{"formula": "orthorhombic NbPt2", "sg": "Immm", "case": "-1.6% isotropic strain within the (001) plane", "xc": "PET-MAD-S 1.6 (machine-learned potential)", "cell volume per atom [Å^3/atom]": 15.6, "observed": "unstrained NbPt2 (Immm): volume = 15.60 Å³/atom (diffraction)"}
{"formula": "T′-phase La2CuO4", "case": "-0.75% isotropic strain within the (100) plane", "xc": "r2SCAN+SOC", "cell volume per atom [Å^3/atom]": 14.2, "observed": "unstrained La2CuO4 (Cmce): volume = 13.63 Å³/atom (diffraction)"}
{"formula": "orthorhombic Ga2AlInP4", "sg": "Amm2", "xc": "r2SCANh", "cell volume per atom [Å^3/atom]": 21.5}
{"formula": "hexagonal SrPdCd", "sg": "P-6m2", "xc": "BLYP", "cell volume per atom [Å^3/atom]": 28.8}
{"formula": "trigonal Rb3ClI2", "sg": "P-3m1", "xc": "TM", "cell volume per atom [Å^3/atom]": 43.6}
{"formula": "rhombohedral C5P4", "sg": "R3c", "case": "at 0.5 GPa", "xc": "r2SCAN+D3(BJ)", "cell volume per atom [Å^3/atom]": 20.3}
{"formula": "trigonal AlB3P2As2", "sg": "P3m1", "xc": "r2SCAN", "cell volume per atom [Å^3/atom]": 14.6}
{"formula": "orthorhombic Ca3SiO", "sg": "Imma", "xc": "r2SCAN0", "cell volume per atom [Å^3/atom]": 20.7, "observed": "Ca3SiO (Pnma): volume = 20.98 Å³/atom (diffraction)"}
{"formula": "rhombohedral Al5N2P2Sb", "sg": "R3m", "case": "+1.5% [11-20] uniaxial strain", "xc": "PBEsol", "cell volume per atom [Å^3/atom]": 17.2}
{"formula": "monoclinic Cu2HgIn2Se3S2", "sg": "Cm", "xc": "PET-OMAD-S (machine-learned potential)", "cell volume per atom [Å^3/atom]": 23.5}
{"formula": "monoclinic AgPt7Ge2", "sg": "Cm", "xc": "optB88-vdW", "cell volume per atom [Å^3/atom]": 17.0}
{"formula": "tetragonal SrYSi4", "sg": "I-4m2", "xc": "PBEsol", "cell volume per atom [Å^3/atom]": 20.5}
{"formula": "wurtzite GaN", "sg": "P6_3mc", "case": "-2.4% [1-100] uniaxial strain", "xc": "GFN1-xTB (tight binding)", "cell volume per atom [Å^3/atom]": 12.8, "observed": "unstrained GaN (P63mc): volume = 11.52 Å³/atom (diffraction)"}
{"formula": "orthorhombic Al3GaP2AsSb", "sg": "Pmm2", "xc": "PBEsol", "cell volume per atom [Å^3/atom]": 23.0}
{"formula": "cubic AuCu4Pd", "sg": "F-43m", "xc": "PBEsol", "cell volume per atom [Å^3/atom]": 12.8}
{"formula": "W2B", "sg": "I4/mcm", "case": "-0.75% biaxial strain in the (110) plane", "xc": "PET-OMAD-S (machine-learned potential)", "cell volume per atom [Å^3/atom]": 12.0, "observed": "unstrained W2B (I4/mcm): volume = 12.26 Å³/atom (diffraction)"}
{"formula": "rock-salt NaBr", "sg": "Fm-3m", "case": "+2% uniaxial strain along [110]", "xc": "LDA", "cell volume per atom [Å^3/atom]": 24.8, "observed": "unstrained NaBr (Fm-3m): volume = 26.65 Å³/atom (305 K, diffraction)"}
{"formula": "trigonal BaMg2SbBi", "sg": "P3m1", "xc": "PBEsol", "cell volume per atom [Å^3/atom]": 32.5}
{"formula": "monoclinic Ba3WO6", "sg": "C2/m", "xc": "PET-OMat-S (machine-learned potential)", "cell volume per atom [Å^3/atom]": 17.7}
{"formula": "Li2CaCd2Te4", "sg": "C2/m", "xc": "PBEsol", "cell volume per atom [Å^3/atom]": 29.2}
{"formula": "trigonal Pt2Ag", "sg": "P-3m1", "xc": "MS0", "cell volume per atom [Å^3/atom]": 15.2}
{"formula": "trigonal Mn3Co4Ge2", "sg": "P-3m1", "xc": "HISS", "remark": "doubtful", "cell volume per atom [Å^3/atom]": 13.6}
{"formula": "trigonal GaAl2N3", "sg": "P-3m1", "xc": "MS-PBEl", "cell volume per atom [Å^3/atom]": 8.8}
{"formula": "HgZn5Te6", "sg": "C222", "xc": "r2SCAN", "cell volume per atom [Å^3/atom]": 29.6}